Simulation summary

We ran HSE06 on a (010)-oriented surface of orthorhombic NbTaN2 [#44] (slab thickness = 8.6 Å) (remark: doubtful: the step to a band edge, which was taken from another method's bands, may not hold here) and found that its calculated VBM–CBM gap is 0.00 eV.
We ran HSE06@PBE on In3GaO6 [R3] and found that its calculated VBM–CBM gap is 2.92 eV.
When a (001)-oriented surface of tetragonal TiCu4S4 [#121] (slab thickness = 20.9 Å) is calculated with PBEsol, the calculated VBM–CBM gap is 0.93 eV.
We ran PBEsol on tetragonal BST50 [#123] and found that its calculated VBM–CBM gap is 1.82 eV. In the lab, BaSrTi2O6 (alloy, Pm-3m) shows a band gap of 3.46 eV (film, optical absorption edge).